Calculated properties

| Formula | Symmetry | Case | expt. | Functional | Result |
|---|---|---|---|---|---|
| Lu1 Na1 O2 | R-3m | - | - | r2SCAN | cell volume per atom 13.1 Å³ per atom |
| Mg2 Sb2 Sr1 | P-3m1 | - | - | r2SCAN | total magnetic moment per atom 0.00 μB/atom |
| K2 O7 Sn2 Ti2 | P-3m1 | - | - | r2SCAN+rVV10 | calculated band-gap energy 2.63 eV |
| xenotime-type lutetium orthophosphate | - | - | bulk modulus 169.3 GPa (Hill average of elastic constants measured by Brillouin scattering) | PBEsol, Reuss's bound at 300 K | bulk modulus in the Reuss approximation at 300 K calculated with the PBEsol functional 146 GPa |
| Pd1 S6 Ta2 | C2/m | - | - | r2SCAN+rVV10, from the Fermi surface | directionally averaged Drude plasma energy 0.80 eV |
| Li4Zn7Sn3P10 | C2 | - | - | r2SCAN, static, by perturbation theory | powder average of the second-order non-linear coefficient d at zero frequency 75.15 pm/V; largest static nonlinear optical coefficient d for parallel polarisations 104.90 pm/V |
| Cd3 Na1 Sn1 | I4/mmm | wavelength: 1550, thickness: 10 | - | r2SCAN, from the optical spectrum | ω_p,intra 4.61 eV |
| Pd4H3 | Pm-3m | - | - | r2SCAN | cell volume per atom 9.6 Å³ per atom |
| Cd1 Cl4 Ga2 Te2 | P2/m | - | - | r2SCAN, of the electrons alone, at long wavelengths | index of refraction (n) 2.192; birefringence Δn 0.405 |
| ThSiS | Imm2 | - | - | r2SCAN | cell volume per atom 22.1 Å³ per atom |
| Ir1 Se1 Sn1 | P2_1/c | temperature: 300 | - | self-consistent phonons (a learned potential corrected by r2SCAN, on DFT's structure as the potential relaxed it when warm) | lowest static phonon frequency in the supercell at 300 K (SCPH, r2SCAN-corrected potential) 46 cm⁻¹; static frequency of the softest cell-doubling mode at 300 K (SCPH, r2SCAN-corrected potential) 53 cm⁻¹; lowest static optical phonon frequency at Γ (SCPH, r²SCAN-corrected potential, 300 K) 79 cm⁻¹; σ^A (300 K, SCPH, r²SCAN-corrected ML potential) 0.16; volume at 300 K from SCPH with an r2SCAN-corrected machine-learned potential 20.52 Å³ per atom; SCPH lattice vibrational free energy at 300 K (r2SCAN-corrected machine-learned force field) -22.3 meV per atom |
| Ag1 F6 Rb1 | R-3 | - | - | r2SCAN | electronic part of the relative permittivity at the r²SCAN level 2.73 |